Relaxed structures from a DFT study of interstitial B in SiO2 (P3221)

They can include metastable forms and reference structures, such as a clean host or a free molecule. Learned potentials proposed many of the starting structures, and made any amorphous part.

A periodic cell (BO48Si24, charge -1), relaxed in r2SCAN with forces of up to 0.64 eV/Å left:
73
Lattice="-4.9196 -8.521 0 -9.8392 0 0 0 0 -10.8317" pbc="T T T"
Si -1.173 -2.017 -10.794
Si -5.985 -1.928 -10.822
O -6.971 -6.13 -10.424
O -11.926 -6.119 -10.216
O -9.551 -1.729 -10.175
O -4.562 -1.676 -10.118
O -4.554 -7.041 -9.914
O -9.438 -6.729 -9.657
O -2.161 -2.587 -9.656
O -7.055 -2.381 -9.701
Si -6.029 -6.815 -9.265
Si -10.91 -6.508 -9.026
Si -8.502 -2.161 -9.028
Si -3.587 -2.268 -8.949
O -6.756 -8.187 -8.734
O -4.208 -3.663 -8.397
O -8.957 -3.565 -8.385
O -11.407 -7.865 -8.311
O -10.884 -5.309 -7.949
O -8.442 -1.019 -7.881
O -3.459 -1.241 -7.736
B -6.14 -5.781 -7.615
Si -7.513 -8.409 -7.254
Si -12.444 -8.401 -7.19
Si -9.903 -4.232 -7.249
Si -5.119 -4.168 -7.137
O -6.917 -6.523 -6.838
O -13.363 -7.176 -6.659
O -10.817 -3.092 -6.575
O -5.984 -2.89 -6.627
O -8.755 -7.71 -6.395
O -8.951 -4.945 -6.183
O -1.524 -0.52 -6.163
O -4.099 -4.684 -5.947
O -6.728 -0.496 -5.927
Si -8.407 -6.34 -5.52
Si -1.115 -1.909 -5.481
Si -3.618 -6.132 -5.408
Si -6.105 -1.881 -5.38
O -9.526 -1.693 -4.752
O -12.01 -5.956 -4.741
O -4.667 -1.697 -4.697
O -7.181 -5.948 -4.498
O -2.167 -2.412 -4.353
O -4.648 -6.728 -4.313
O -9.512 -6.632 -4.306
O -7.088 -2.527 -4.266
Si -10.938 -6.499 -3.657
Si -8.535 -2.256 -3.616
Si -3.595 -2.245 -3.637
Si -6.049 -6.506 -3.536
O -11.404 -7.946 -3.085
O -9.096 -3.623 -2.983
O -4.049 -3.646 -2.966
O -6.496 -7.921 -2.887
O -10.93 -5.433 -2.421
O -8.383 -1.158 -2.438
O -3.503 -1.167 -2.444
O -5.867 -5.424 -2.347
Si -12.331 -8.513 -1.898
Si -9.997 -4.27 -1.812
Si -4.953 -4.245 -1.761
Si -2.597 -0.014 -1.797
O -13.237 -7.297 -1.361
O -8.533 -7.414 -1.23
O -10.912 -3.122 -1.144
O -5.871 -3.08 -1.122
O -9.027 -4.883 -0.67
O -6.49 -0.563 -0.694
O -4.02 -4.864 -0.59
O -1.715 -0.641 -0.602
Si -13.36 -6.316 -0.088
Si -8.499 -6.285 -0.072

A periodic cell (BO48Si24, charge -3), relaxed in r2SCAN with forces of up to 0.50 eV/Å left:
73
Lattice="-4.9196 -8.521 0 -9.8392 0 0 0 0 -10.8317" pbc="T T T"
Si -10.96 -2.015 -10.792
Si -3.673 -6.255 -10.671
O -7.011 -6.413 -10.524
O -9.528 -1.653 -10.152
O -12.025 -5.998 -10.089
O -4.523 -1.711 -10.131
O -9.551 -6.876 -9.828
O -7.049 -2.348 -9.789
O -2.145 -2.606 -9.699
O -4.698 -6.66 -9.516
Si -6.297 -6.591 -8.992
Si -10.901 -6.497 -9.029
Si -3.58 -2.376 -8.965
Si -8.47 -2.2 -9.041
O -6.764 -8.185 -8.653
O -4.204 -3.754 -8.454
O -8.946 -3.61 -8.531
O -11.416 -7.876 -8.352
O -10.647 -5.38 -7.936
O -8.346 -1.102 -7.851
O -3.461 -1.368 -7.715
B -6.69 -5.41 -7.613
Si -2.566 -0.07 -7.252
Si -12.407 -8.423 -7.199
Si -9.569 -4.374 -7.165
Si -5.269 -4.257 -7.24
O -8.015 -5.226 -6.94
O -13.377 -7.256 -6.679
O -10.474 -2.999 -6.741
O -5.9 -2.834 -6.627
O -8.507 -7.6 -6.495
O -4.08 -4.669 -6.079
O -1.514 -0.61 -6.123
O -6.617 -0.441 -5.938
O -9.718 -4.994 -5.589
Si -8.614 -6.24 -5.525
Si -3.693 -6.123 -5.517
Si -10.823 -2.017 -5.542
Si -6.002 -1.839 -5.402
O -12.103 -6.028 -4.782
O -9.492 -1.681 -4.665
O -4.553 -1.677 -4.72
O -7.291 -5.976 -4.588
O -2.089 -2.619 -4.495
O -4.731 -6.672 -4.391
O -9.576 -7.024 -4.316
O -6.991 -2.389 -4.228
Si -10.973 -6.499 -3.745
Si -3.482 -2.353 -3.736
Si -6.131 -6.469 -3.633
Si -8.443 -2.191 -3.562
O -4.031 -3.711 -3.039
O -6.478 -7.882 -2.916
O -11.623 -7.756 -2.93
O -8.89 -3.588 -2.914
O -10.845 -5.309 -2.625
O -5.961 -5.356 -2.457
O -3.295 -1.316 -2.522
O -8.391 -1.117 -2.352
Si -9.899 -4.27 -1.86
Si -2.545 -0.068 -1.857
Si -4.97 -4.259 -1.832
Si -12.411 -8.446 -1.734
O -8.6 -7.558 -1.351
O -5.822 -3.041 -1.194
O -10.789 -3.135 -1.133
O -13.395 -7.443 -0.949
O -9.007 -5.018 -0.75
O -4.074 -4.909 -0.659
O -6.402 -0.532 -0.704
O -1.673 -0.667 -0.644
Si -8.526 -6.445 -0.164
Si -5.94 -1.921 -0.023

A periodic cell (BO48Si24, atomic moments summing to 0.7 μB), relaxed in r2SCAN with forces of up to 0.58 eV/Å left:
73
Lattice="-4.9196 -8.521 0 -9.8392 0 0 0 0 -10.8317" pbc="T T T"
Si -6.056 -2.056 -10.802
O -6.972 -6.164 -10.352
O -11.919 -6.119 -10.3
O -9.436 -1.759 -10.172
O -4.579 -1.805 -10.203
O -4.521 -6.906 -9.727
O -9.451 -6.733 -9.666
O -2.072 -2.483 -9.744
O -7.014 -2.558 -9.592
Si -6.018 -6.724 -9.176
Si -10.938 -6.506 -9.076
Si -3.518 -2.279 -9.083
Si -8.474 -2.242 -8.964
O -6.579 -8.04 -8.43
O -11.423 -7.866 -8.361
O -3.949 -3.701 -8.437
O -9.039 -3.577 -8.267
O -10.974 -5.305 -8.005
O -3.505 -1.21 -7.877
O -8.381 -1.083 -7.842
B -6.255 -5.365 -7.709
Si -12.401 -8.428 -7.206
Si -10.093 -4.213 -7.213
Si -4.847 -4.066 -7.154
Si -2.629 -0.033 -7.218
O -7.306 -5.415 -7.048
O -8.546 -7.463 -6.589
O -13.366 -7.256 -6.644
O -11.052 -3.043 -6.649
O -5.678 -2.794 -6.632
O -4.005 -4.762 -5.967
O -1.687 -0.576 -6.019
O -6.601 -0.457 -5.962
O -9.413 -4.904 -5.928
Si -8.543 -6.221 -5.512
Si -13.428 -6.225 -5.391
Si -1.186 -1.989 -5.422
Si -5.988 -1.827 -5.375
O -9.537 -1.823 -4.823
O -11.998 -6.086 -4.696
O -7.165 -5.976 -4.687
O -4.602 -1.594 -4.597
O -7.046 -2.525 -4.372
O -9.493 -6.836 -4.299
O -4.681 -6.753 -4.333
O -2.164 -2.519 -4.249
Si -8.491 -2.304 -3.687
Si -10.905 -6.579 -3.61
Si -6.116 -6.542 -3.622
Si -3.591 -2.28 -3.54
O -6.596 -7.958 -3.008
O -8.962 -3.688 -3.017
O -4.164 -3.683 -2.984
O -11.389 -7.967 -2.93
O -10.842 -5.434 -2.455
O -8.402 -1.18 -2.529
O -5.985 -5.48 -2.408
O -3.435 -1.28 -2.288
Si -9.904 -4.276 -1.847
Si -5.064 -4.315 -1.794
Si -7.478 -0.057 -1.835
Si -2.549 -0.036 -1.79
O -13.36 -7.413 -1.265
O -8.481 -7.445 -1.198
O -10.791 -3.081 -1.211
O -6.001 -3.18 -1.132
O -8.974 -4.893 -0.671
O -4.107 -4.924 -0.636
O -6.631 -0.691 -0.609
O -1.536 -0.556 -0.632
Si -13.393 -6.329 -0.072
Si -8.492 -6.301 -0.062
Si -10.873 -1.973 -0.036
